First-principles data

Compound  Symmetry  Functional  Remark  Calculated band gap [eV]  measured
Fe3(PO4)(OH)6·3H2O  C2/m, monoclinic  r2SCAN+U+rVV10  -  1.99  -
Bi2FeTe5  C2/m, monoclinic  r2SCAN+rVV10  without spin-orbit coupling  0.06  -
trigonal Cs3Sb2Br9  P-3m1  HSE06  -  2.56  optical gap 2.3 eV (trigonal)
BeGeN2  Pna21  HSE06  -  5.03  BeGeN2 (Pmc21): band gap 4.9 eV (powder, diffuse reflectance)
LiLu(NO3)3Cl  P1  HSE06  -  5.60  -
Co4Pt  I4/m, tetragonal  r2SCAN  -  0.00  -
Sr2CrMn2As2O2  I4/mmm  HSE06  -  1.44  -
MgMo2O7  Pa-3, cubic  HSE06  -  5.13  -
K7P3  P63/mmc, hexagonal  evGW0  -  0.99  -
SrNbWO6  P21/c, monoclinic  r2SCAN  -  0.00  -
Y3Ni6N  Immm, orthorhombic  r2SCAN  -  0.00  -
Co4PdS5  I-4, tetragonal  PBEsol  -  0.00  -